DFT results

According to SCAN, ScInO3 (space group R3c) has a theoretical widest gap near the Fermi level of 3.398 eV and a theoretical gap between filled and empty levels of 3.398 eV.

According to HSE06@PBE, GaIn₃Se₃Te (space group P3m1) has a theoretical widest gap near the Fermi level of 0.933 eV and a theoretical gap between filled and empty levels of 0.933 eV.

According to DFT (LDA), Sn_Sb (site 1 of 5) in Al₃Ga₂Sb₅ (space group Cm) (1 in 15) has a theoretical widest gap near the Fermi level of 0.280 eV and a theoretical gap between filled and empty levels of 0.000 eV.

At the DFT-PBE level, Sc3Zn2InO8 (space group Cm) shows a theoretical widest gap near the Fermi level of 2.399 eV and a theoretical gap between filled and empty levels of 2.399 eV.

At the HSE06@PBE level, V_S⁰ (site 5 of 5) in zinc sulfide (space group Cm) (30-atom cell) shows a theoretical widest gap near the Fermi level of 2.913 eV and a theoretical gap between filled and empty levels of 2.913 eV. Experimentally, undoped ZnS (cubic, F-43m) has a band gap of 3.8 eV (single crystal).

According to hybrid DFT (HSE06), HfTi3O8 (space group Immm) has a theoretical widest gap near the Fermi level of 3.486 eV and a theoretical gap between filled and empty levels of 3.486 eV.

According to HSE06@PBE, a neutral O vacancy in α-quartz SiO2 (space group P3121) (27-atom cell) has a theoretical widest gap near the Fermi level of 6.850 eV and a theoretical gap between filled and empty levels of 6.850 eV. As measured, undoped SiO2 (α-quartz, P3121) has a band gap of 8.9 eV.

At the DFT (LDA) level, W_Nb in ferroelectric lithium niobate (1 in 8) shows a theoretical widest gap near the Fermi level of 2.747 eV and a theoretical gap between filled and empty levels of 0.000 eV. When undoped LiNbO3 (R3c) is measured, the optical gap is 3.79 eV.

At the HSE06@PBE level, a neutral Sb-on-Al antisite (next to 3 As and 1 Sb) in Al2AsSb (space group R3m) (28-atom cell) shows a theoretical widest gap near the Fermi level of 1.014 eV and a theoretical gap between filled and empty levels of 1.014 eV.

According to DFT-PBE, Br_Se in AsCa₂RbSe (space group I-4m2) (1 in 5) has a theoretical widest gap near the Fermi level of 0.213 eV and a theoretical gap between filled and empty levels of 0.000 eV.

According to PBE0, Ca substituting for K (12-fold site) in K3NbO8 (space group I-42m) (16.7% Ca) has a theoretical widest gap near the Fermi level of 3.525 eV, a theoretical gap between filled and empty levels of 0.000 eV, a net spin moment of the cell of 1 μB and a largest spin moment on one atom of 0.458 μB.

According to PBE0, Al_Si (site 1 of 2) in Ge₃N₈Si₃ (space group C2) (1 in 6) has a theoretical widest gap near the Fermi level of 3.772 eV, a theoretical gap between filled and empty levels of 0.000 eV, a net spin moment of the cell of 1 μB and a largest spin moment on one atom of 0.087 μB.

At the HSE06@PBE level, a neutral S-on-Se antisite in Ga4Te2SeS (space group P3m1) (32-atom cell) shows a theoretical widest gap near the Fermi level of 0.545 eV and a theoretical gap between filled and empty levels of 0.545 eV.

At the HSE06@PBE level, S substituting for Se (site 2 of 2) in γ-GaSe (space group R3m) (1 in 14) shows a theoretical widest gap near the Fermi level of 1.582 eV and a theoretical gap between filled and empty levels of 1.582 eV. As measured, undoped GaSe (R3m) has a band gap of 2.0 eV.

According to DFT-PBE, a neutral O vacancy in ceria (CeO2) (space group Fm-3m) (24-atom cell) has a theoretical widest gap near the Fermi level of 2.080 eV and a theoretical gap between filled and empty levels of 0.000 eV. In the lab, undoped CeO2 (Fm-3m) shows a band gap of 3.2 eV (bulk).

According to DFT-PBEsol, Mg3CdF8 (space group P2/m) has a theoretical widest gap near the Fermi level of 4.716 eV and a theoretical gap between filled and empty levels of 4.716 eV.

At the PBE0 level, Se_S (next to 3 Hf) in HfS₄Sn (space group P-3m1) (1 in 16) shows a theoretical widest gap near the Fermi level of 2.309 eV and a theoretical gap between filled and empty levels of 2.309 eV.

According to hybrid DFT (HSE06), S₃SeSn₂ (space group Imm2) has a theoretical widest gap near the Fermi level of 1.450 eV and a theoretical gap between filled and empty levels of 1.450 eV.

At the HSE06@PBE level, AlGa₅N₆ (space group Cm) shows a theoretical widest gap near the Fermi level of 3.301 eV and a theoretical gap between filled and empty levels of 3.301 eV.

According to PBE+D3(BJ), V_Sb⁰ in cubic aluminum antimonide (32-atom cell) has a theoretical widest gap near the Fermi level of 0.401 eV and a theoretical gap between filled and empty levels of 0.000 eV. When undoped AlSb (F-43m) is measured, the band gap is 1.6 eV.

At the r2SCANh level, S_Se⁰ in CdMgSSe (space group R3m) (28-atom cell) shows a theoretical widest gap near the Fermi level of 2.602 eV and a theoretical gap between filled and empty levels of 2.602 eV.

According to DFT-PBEsol, Al_Ge (6-fold site) in Ge₂N₄Si (space group Imma) (1 in 8) has a theoretical widest gap near the Fermi level of 2.400 eV and a theoretical gap between filled and empty levels of 0.000 eV.

According to hybrid DFT (HSE06), Se_Cl in BiClO₂Sr (space group Cmcm) (25% Se) has a theoretical widest gap near the Fermi level of 2.892 eV, a theoretical gap between filled and empty levels of 1.246 eV, a net spin moment of the cell of 1 μB and a largest spin moment on one atom of 0.469 μB. As measured, undoped BiClO2Sr (Cmcm) has a band gap of 3.5 eV (powder).

According to hybrid DFT (HSE06), Sb_Si (site 1 of 2) in GeO₈Si₃ (space group Cmmm) (1 in 6) has a theoretical widest gap near the Fermi level of 3.308 eV and a theoretical gap between filled and empty levels of 0.000 eV.

At the PBEsol0 level, V_As⁰ in Al₂AsP (space group R3m) (under +1.2% of biaxial strain in the (0001) plane ({111} on the underlying cubic axes), 52-atom cell) (remark: doubtful) shows a theoretical widest gap near the Fermi level of 1.494 eV and a theoretical gap between filled and empty levels of 1.494 eV.

According to SCAN, KNaSe (space group F-43m) has a theoretical widest gap near the Fermi level of 2.448 eV and a theoretical gap between filled and empty levels of 2.448 eV.

According to HSE03, Na3PaF8 (space group I4/mmm) has a theoretical widest gap near the Fermi level of 6.419 eV and a theoretical gap between filled and empty levels of 6.419 eV.

According to DFT-PBE, GeHfO₈SnZr (space group I-4) has a theoretical widest gap near the Fermi level of 3.546 eV and a theoretical gap between filled and empty levels of 3.546 eV.

At the DFT-PBEsol level, N_O (site 3 of 4) in MgO₄Zn₃ (space group Pm) (6.25% N) shows a theoretical widest gap near the Fermi level of 1.040 eV and a theoretical gap between filled and empty levels of 0.000 eV. As measured, Mg0.25Zn0.75O (alloy, wurtzite, P63mc) has a band gap of 3.8 eV (film, 300 K, optical absorption).

According to DFT (r2SCAN), Cs₂Se₃Si (space group C2/m) has a theoretical widest gap near the Fermi level of 2.551 eV and a theoretical gap between filled and empty levels of 2.551 eV.

According to DFT-PBEsol, GeMg₂O₆Si (space group R3) has a theoretical widest gap near the Fermi level of 4.664 eV and a theoretical gap between filled and empty levels of 4.664 eV.

According to hybrid DFT (HSE06), Pb_Al (6-fold site) in alumina (space group R3m) (1 in 14) has a theoretical widest gap near the Fermi level of 2.361 eV, a theoretical gap between filled and empty levels of 0.940 eV, a net spin moment of the cell of 1 μB and a largest spin moment on one atom of 0.185 μB. As measured, undoped Al2O3 (hR10, R-3c) has a band gap of 8.7 eV (ceramic, >99% purity).